crystal  space group  system  experimental value  functional  remark  computed band gap [eV]
InAlCl6  C2  under uniaxial strain of +1.5% in the [100] direction, other dimensions fixed  -  rev-vdW-DF2  -  3.47
Mn2FeZnC  P4/mmm  -  -  vdW-DF2  -  0.00
copper molybdate  Cmcm  -  -  HLE16  -  0.36
CaAl2Te4  P-42m  -  -  hybrid DFT (HSE06)  -  1.96
GaInPAs  P2221  -  -  hybrid DFT (HSE06)  -  1.21
InSbTe3  Cmc21  -  -  r2SCAN+D3(BJ)  -  0.22
Hf2TlC MAX phase  -  [0001] axis strained uniaxially by +3%  -  rSCAN  -  0.00
zircon-type uranium(IV) silicate  -  -  -  PBEsol+U  -  2.72
Zr5Se4  I4/m  +2% uniaxial strain along [110]  -  GAM  -  0.00
IrAsS  Pmn21  -  -  revTPSS  -  0.91
SrSn3Ti4O12  Amm2  P = 12 GPa  -  GW (G0W0 from r2SCAN)  -  2.36
RuIn3  P42/mnm  -  -  MVS  -  0.19
C5H5Cl3Ti  P21/m  -  -  DD-RSH-CAM  -  5.66
La2TiZnAs2O2  P-4m2  -  -  hybrid DFT (HSE06)  -  0.00
SrFeBi2O6  R3  [0001] axis strained uniaxially by +1%  -  B1WC  doubtful: the step to a band edge, which was taken from another method's bands, may not hold here  0.58
Ag2AuIn4  C2/m  -  -  DFT (PBEsol)  -  0.00
Ti2ZrSeTe5  P3m1  lattice parameters set to Hf2ZrSeTe5 values  -  DFT (LDA)  -  0.00
Pd2S3  R-3m  -  -  rev-vdW-DF2  -  0.00
tetragonal lanthanum vanadate  I41/amd  [100] axis strained uniaxially by -2%  unstrained LaVO4 (monoclinic monazite, P21/c): band gap = 3.5 eV (powder)  hybrid DFT (HSE06)  -  4.48
MgZn3Hg2Te6  C2  -  -  hybrid DFT (HSE06)  -  1.48
BaFeSbO6  P312  ↑↓↑↓ spin stacking of (0001) planes  -  hybrid DFT (HSE06)  -  2.57
CsICl6  R-3  -  -  hybrid DFT (HSE06)  -  3.30
copper aluminum ditelluride  I-42d  +3% biaxial strain parallel to (001), zero out-of-plane strain  unstrained CuAlTe2 (I-42d): band gap = 2.06 eV  hybrid DFT (HSE06)  -  1.90
SrAu2SnSe4  I222  P = 2 GPa  -  mBJ  -  0.85
SrCaO2  R-3m  biaxial ε_∥ = +2%, (0001) plane  -  r2SCANh  -  4.68
C16H11BrO  P21/c  at 1 GPa  -  DD-r2SCANH  -  3.59
In2ScAl5N8  Cm  -  -  GW (G0W0 from r2SCAN)  -  3.29
Sr2BiTaO6  Fm-3m  -  -  DD-r2SCANH  -  3.89
Ta5Au3  P4/mmm  -  -  LDA (VWN)  -  0.00
shcherbinaite (vanadium(V) oxide)  -  -  band gap = 2.2 eV  revPBE0  -  4.02
MnPtS4  C2/m  -  -  BEEF-vdW  -  0.51
Ta2Pt2SiGe  Pm  -  -  DFT (PBEsol)  -  0.00